Ca3Al2O6 (R3c) / r²SCAN / volume: 14 Å³/atom; vs experiment: Ca3Al2O6 (Pm-3m): volume = 13.43 Å³/atom (diffraction)
tetragonal AgMg2GaTe4 (silver magnesium gallium telluride) (I-42m, no. 121) / r²SCAN / volume: 32 Å³/atom